Simulation summary

DFT-PBEsol predicts that PdRu₃ (Pm3̄m) has a volume of 13.6 Å³/atom.

GFN1-xTB (tight binding) gives Ge₃Si₁₁C₂ (Cm) a volume of 19.4 Å³/atom.

When Li2Se (Fm-3m) is measured, the volume is 18.05 Å³/atom (diffraction). r²SCAN+SOC gives antifluorite Li₂Se a volume of 17.9 Å³/atom.

MACE-MPA-0 (machine-learned potential) gives Ga4Al4N2As5P (Cm) a volume of 19.5 Å³/atom.

DFT-r2SCAN gives AlBN₂ (Cm) a volume of 8.7 Å³/atom.

As measured, Pt2Si (I4/mmm) has a volume of 15.49 Å³/atom (diffraction). DFT-r2SCAN predicts that Pt₂Si (P6̄2m) has a volume of 14.6 Å³/atom.

When Cs2TeCl6 (Fm-3m) is measured, the volume is 31.69 Å³/atom (diffraction). DFT-PBEsol gives vacancy-ordered double perovskite Cs₂TeCl₆ (Fm3̄m) a volume of 31.5 Å³/atom.

GFN1-xTB (tight binding) predicts that Si₄Ge₃Sn (Pm) has a volume of 23.9 Å³/atom.

Experiment gives TiZn3 (Pm-3m) a volume of 15.20 Å³/atom (diffraction). DFT-PBE predicts that L12 TiZn3 (Pm-3m) has a volume of 14.7 Å³/atom.

SevenNet-l3i5 (machine-learned potential) gives HfZrN2 (P4/mmm) a volume of 12.0 Å³/atom.

MACE-MPA-0+D3(BJ) (machine-learned potential) gives Be₂Zn₃O₅ (Imm2) a volume of 9.7 Å³/atom.

PET-MAD-S 1.6 (machine-learned potential) gives Ge₂BiSbTe₅ (Cm) a volume of 32.8 Å³/atom.

PET-MAD-S 1.6+D3(BJ) (machine-learned potential) predicts that YAlN₂ (P3m1) has a volume of 14.2 Å³/atom.

DFT-PBEsol gives MgNiH₃ (Pm3̄m) a volume of 7.3 Å³/atom.

DFT-r2SCAN gives Sr2ZrTiO6 (I4/m) a volume of 12.9 Å³/atom.

Measurements on VSn2 (Fddd) find a volume of 20.24 Å³/atom (diffraction). PET-OMat-S (machine-learned potential) predicts that VSn₂ (Fddd) has a volume of 20.5 Å³/atom.